trigonal Zr₂SSe₂Te (space group P3m1, #156) | HSE06 | computed band gap: 0.00 eV
monoclinic BAl₂N₃ (space group Cc, #9), -1% equibiaxial strain in (100) | PBEsol | lowest optical phonon at the zone centre (negative if imaginary): 242.7 cm⁻¹ | mean electronic relative permittivity: 4.856 | long-wavelength refractive index (mean over directions): 2.204
rhombohedral PbCaAgLiBr₆ (space group R3, #146) | MACE-MPA-0 (machine-learned potential) | elastic Debye temperature: 121.0 K
hexagonal AlYSi (space group P6̄m2, #187) | r2SCAN (remark: doubtful) | resistivity from phonons at 300 K (in the basal plane): 27.34 μΩ cm | resistivity from phonons at 300 K (along c): 31.40 μΩ cm | electron-phonon coupling constant λ: 0.122 | electrons' mean free path at 300 K: 24.21 nm
monoclinic GaInSe₃ (space group P2₁/m, #11) | optB88-vdW (remark: doubtful: it includes the strain energy of another functional's geometry) | formation energy: -0.46 eV per atom
rhombohedral BaSiF₆ (space group R3̄m, #166) | r2SCAN | volume: 13.1 Å³ per atom; vs experiment: volume 13.08 Å³/atom (diffraction)
TaTi2SiC4 (space group P3m1) | PET-OMat-S (machine-learned potential) | elastic constant C44: 66.21 GPa | Poisson's ratio (Hill average): 0.335 | longitudinal speed of sound in a polycrystal: 6.808 km/s | transverse speed of sound in a polycrystal: 3.393 km/s | elastic Debye temperature: 483.8 K
Y3LuCo4 (space group Cm), at 2.5 GPa | PBEsol (remark: without LO-TO splitting) | highest zone-center phonon: 269 cm⁻¹
triclinic Ga₃AlCaO₇ (space group P1, #1) | HSE06 | computed band gap: 4.75 eV
trigonal TiSi₃C₄ (space group P3m1, #156) | PBEsol | computed band gap: 0.99 eV
Na2AcYTe2S2 (space group P2/m) | HSE06 (remark: doubtful: it includes the strain energy of another functional's geometry) | formation energy: -1.71 eV per atom
tetragonal CdMgSi₂P₄ (space group I4̄, #82) | r2SCAN | hole mass (harmonic mean over directions): 0.367 m_e | highest zone-centre vibration of the computed cell: 479.4 cm⁻¹ | energy of mixing from CdSiP2 and MgSiP2 in the I-42d structure: -2.075 meV/atom
CuAlSeTe (space group Cc) | PBEsol (remark: doubtful) | static dielectric constant: 11.2
cubic WVNbTi (space group F4̄3m, #216) | HSEsol+SOC (remark: without LO-TO splitting) | highest zone-center phonon: 238 cm⁻¹
β-Ga₂O₃, -2.4% equibiaxial strain in (100) | r2SCAN | computed smallest direct gap: 3.148 eV; vs experiment: unstrained Ga2O3 (β, C2/m): smallest direct gap 4.9 eV (ARPES)
Nb3Rh (space group Pm-3n) | LDA | volume: 16.4 Å³ per atom; vs experiment: volume 16.73 Å³/atom (diffraction)
tetragonal Ni₂Rh₄Ti₂B (space group I4/mmm, #139) | r2SCAN | volume: 12.6 Å³ per atom
CdGaAlSeS2Te (space group P1) | HSE06 | electron effective mass: 0.21 electron masses
orthorhombic Pt₄MoV (space group Pmmm, #47) | PET-MAD-S 1.6 (machine-learned potential) (remark: without LO-TO splitting) | highest zone-center phonon: 229 cm⁻¹
monoclinic MoCaO₄ (space group P2/c, #13) | LDA | volume: 12.0 Å³ per atom; vs experiment: MoCaO4 (I41/a): volume 12.98 Å³/atom (diffraction)
rhombohedral HfCaO₃ (space group R3c, #161) | r2SCAN (remark: doubtful: two programs disagree under PBEsol; without LO-TO splitting) | highest zone-center phonon: 796 cm⁻¹
BeGeN2 (space group I-42d), -0.8% biaxial strain in the (100) plane | TM | volume: 9.1 Å³ per atom
tetragonal Cu₈Ir (space group I4/mmm, #139) | PBEsol | volume: 11.7 Å³ per atom
AuInAg2 (space group P4/mmm) | PBEsol (remark: without LO-TO splitting) | highest zone-center phonon: 151 cm⁻¹
orthorhombic AuAg₃Ca₄As₄ (space group Imm2, #44) | r2SCAN (remark: without LO-TO splitting) | highest zone-center phonon: 233 cm⁻¹
rhombohedral Zn₄MgS₃Se₂ (space group R3m, #160), +1.2% uniaxial deformation along [11̄00] | GW (G0W0@r2SCAN) | computed smallest direct gap: 2.953 eV
monoclinic MgLiRbO₂ (space group C2/m, #12) | r2SCAN | formation energy: -2.10 eV per atom
cubic GaCa₃O (space group Pm3̄m, #221) | PBEsol | volume: 21.3 Å³ per atom
ScZrZn (space group P4/nmm) | r2SCAN | formation energy: -0.24 eV per atom
BCl3 (space group P63/m), at 2 GPa | PET-OMat-S+D3(BJ) (machine-learned potential) | volume: 22.1 Å³ per atom; vs experiment: BCl3 (P63/m) at ambient pressure: volume 26.21 Å³/atom (diffraction)
CaZnIn5 (space group P4/mmm) | PET-MAD-S 1.6 (machine-learned potential) | shear modulus (Hill average): 5.83 GPa | Young's modulus (Hill average): 16.71 GPa | elastic constant C11: 48.11 GPa | elastic constant C12: 37.76 GPa | elastic constant C13: 35.32 GPa | elastic constant C33: 56.72 GPa
α-B (space group R-3m), -1.2% biaxial strain in the (0001) plane | PBEsol | volume: 7.0 Å³ per atom; vs experiment: unstrained B (R-3m): volume 7.32 Å³/atom (diffraction)